First-principles data

According to PBEsol+DMFT at 600 K, paramagnetic, LiMnTiBr<sub>6</sub> (space group P312, No. 149) (double counting: following, kelvin: 600) has a computed energy gap of the paramagnetic state from dynamical mean-field theory of 0.8 eV, a largest dynamically screened local magnetic moment along a single axis in the paramagnetic phase (DMFT) of 4.9 Bohr magnetons and a largest unscreened (instantaneous) local moment along one axis within DMFT of 4.87 Bohr magnetons.
According to r²SCAN+rVV10, CrClF (space group Pmmn, No. 59) has a ρ of 3.25 g cm⁻³, a decomposition energy (negative if stable) of 153 meV per atom and an atomisation energy per atom of 3.95 eV/atom.
According to r²SCAN, RbCr<sub>2</sub>MoO<sub>8</sub> (space group P3m1, No. 156) has a largest site-resolved magnetic moment of 2.25 Bohr magnetons, a volume magnetization μ<sub>0M</sub> of 0.00 T and an energy of the lowest non-ferromagnetic order relative to the ferromagnetic state of -11 meV per magnetic atom.
According to r²SCAN+U, lithium iron(III) pyrophosphate (space group P2<sub>1</sub>, No. 4) has a largest site-resolved magnetic moment of 4.05 Bohr magnetons, a volume magnetization μ<sub>0M</sub> of 0.00 T and an energy of the lowest non-ferromagnetic order relative to the ferromagnetic state of -13 meV per magnetic atom. Experiment gives it an ordered moment of 4.6 μB (for Fe, at 1.5 K).